We ran DFT-r2SCAN on α-AlH3 (at a pressure of 20 GPa) and found that its volume is 6.2 Å³ per atom. Experiment gives AlH3 (Pnnm) at ambient pressure a volume of 9.52 Å³/atom (293 K, diffraction).